With HSE, we obtain for Mg2Cd3S3Se2 [R3m] a theoretical band gap of 1.91 eV.
Calculations on Zr5Fe4Rh(110) surface [#123] (slab thickness = 4.5 Å) with r²SCAN yield a theoretical band gap of 0.00 eV.
Calculations on a (001) film of NbIr (about 10 Å thick, with Ta for the outermost Nb) with GGA-PBEsol yield a theoretical band gap of 0.00 eV.
Calculations on Ba2PdSn6 [#164] with HSE12s yield a theoretical band gap of 0.00 eV.
Calculations on UCu2Si2(100) surface [#139] (slab thickness = 5.8 Å) with GGA-PBEsol yield a theoretical band gap of 0.00 eV. Experimentally, bulk UCu2Si2 (I4/mmm) has a band gap of 0 eV (a metal, no gap).
Calculations on a (0001) slab of AmCl3 (americium(III) chloride) [#176] (slab thickness = 4.1 Å) with r²SCAN yield a theoretical band gap of 0.36 eV.
Calculations on the (010) surface of BiSeI [Pnma] (8.5 Å film) with HSE06@PBE yield a theoretical band gap of 2.67 eV. Experiment gives bulk BiSeI (SbSI type, Pnma) a band gap of 1.32 eV.
With HSE, we obtain for TlGaO2(010) surface [#46] (slab thickness = 8.0 Å) a theoretical band gap of 2.81 eV.
Calculations on the (110) surface of Mg5Hf3 [P4/mmm] (4.4 Å film) with HSEsol yield a theoretical band gap of 0.00 eV.
Calculations on the (10-11) surface of Pd3Sn4 [R-3m] (11.0 Å film) with r²SCAN yield a theoretical band gap of 0.00 eV.
Calculations on the (11-20) surface of B2PSb [R3m] (6.9 Å film) with HSE yield a theoretical band gap of 1.04 eV.
With vdW-DF-cx, we obtain for TiAuAl [F-43m] a theoretical band gap of 0.74 eV.
Calculations on NiBi4(100) surface [#125] (slab thickness = 6.5 Å) with SG4 yield a theoretical band gap of 0.00 eV.
With GGA-PBEsol, we obtain for Au3In2Sb(010) surface [#63] (slab thickness = 11.1 Å) a theoretical band gap of 0.00 eV.
Calculations on the (100) surface of Zr2InAl [I-4m2] (4.1 Å film) with TM yield a theoretical band gap of 0.00 eV.
With PBE0, we obtain for KAu2PSe4 [#23] a theoretical band gap of 2.48 eV.